crystal  space group  system  theory  result  measured
monoclinic Al₈Cu₂PtRu  C2, no. 5  -  PBE  unit-cell edge length a 7.941 Å; lattice constant b 6.044 Å; c-axis length 7.900 Å; density 5.702 g/cm³; nearest-neighbor distance averaged over all atoms 2.558 Å; conventional unit cell angle β 101.0 deg  -
orthorhombic ordered Ni₂Hf₀.₅Zr₀.₅Si₂  Cmmm, no. 65  +0.5% axial strain in the [010] direction  PBEsol  unit-cell edge length a 5.256 Å; lattice constant b 9.661 Å; c-axis length 5.253 Å; density 7.679 g/cm³; nearest-neighbor distance averaged over all atoms 2.370 Å; shortest bond length from Zr to its first coordination sphere 2.868 Å  -
orthorhombic OsV₂P₂  Pnnm, no. 58  -  PBE  unit-cell edge length a 7.489 Å; lattice constant b 11.91 Å; c-axis length 2.947 Å  -
orthorhombic AlAuMn₂  Pmmm, no. 47  +1.5% (001) biaxial strain  PBEsol  unit-cell edge length a 2.844 Å; lattice constant b 3.759 Å; c-axis length 5.367 Å; density 9.662 g/cm³; nearest-neighbor distance averaged over all atoms 2.632 Å; shortest bond length from Au to its first coordination sphere 2.684 Å  -
trigonal ordered SnS₁.₇₅Se₀.₂₅  P3m1, no. 156  -  PBE+D3(BJ)  unit-cell edge length a 3.689 Å; c-axis length 23.30 Å; density 4.707 g/cm³; nearest-neighbor distance averaged over all atoms 2.597 Å  -
InGaSb2  Cm  R3m order  PBEsol  unit-cell edge length a 23.24 Å; lattice constant b 4.472 Å; c-axis length 7.753 Å; density 5.625 g/cm³; nearest-neighbor distance averaged over all atoms 2.693 Å  -
monoclinic ordered Ga₁.₅Al₀.₅O₃  Cm, no. 8  -  PBEsol  unit-cell edge length a 12.20 Å; lattice constant b 3.024 Å; c-axis length 5.767 Å; density 5.333 g/cm³; nearest-neighbor distance averaged over all atoms 1.837 Å; conventional unit cell angle β 103.6 deg  -
monoclinic NiCoI₄  C2/m, no. 12  +3% (100) biaxial strain  rev-vdW-DF2  unit-cell edge length a 12.81 Å; lattice constant b 3.993 Å; c-axis length 6.896 Å; density 5.994 g/cm³; nearest-neighbor distance averaged over all atoms 2.690 Å; shortest bond length from Co to its first coordination sphere 2.659 Å  -
GdMn2Co9Ni  Imm2  -  PBE+U  unit-cell edge length a 4.711 Å; lattice constant b 8.323 Å; c-axis length 8.352 Å  -
rhombohedral CrTiO₃  R32, no. 155  +3% (0001) biaxial strain  PBE  unit-cell edge length a 5.141 Å; c-axis length 13.70 Å; density 4.698 g/cm³; nearest-neighbor distance averaged over all atoms 2.018 Å; shortest bond length from Cr to its first coordination sphere 2.005 Å; longest Cr–neighbour distance in the first coordination sphere 2.052 Å  -
Ag2Ga2SeS3  P1  +2.4% biaxial strain in the (001) plane  PBEsol  unit-cell edge length a 6.901 Å; lattice constant b 6.963 Å; c-axis length 7.783 Å; density 4.924 g/cm³; nearest-neighbor distance averaged over all atoms 2.352 Å; shortest bond length from Ga to its first coordination sphere 2.180 Å  -
CeC3O6H3  R3m  -  PBEsol  unit-cell edge length a 10.65 Å; c-axis length 4.050 Å; density 3.445 g/cm³; nearest-neighbor distance averaged over all atoms 1.288 Å; shortest bond length from C to its first coordination sphere 1.113 Å; longest C–neighbour distance in the first coordination sphere 1.113 Å  a = 10.706, c = 4.12 Å (296 K, diffraction)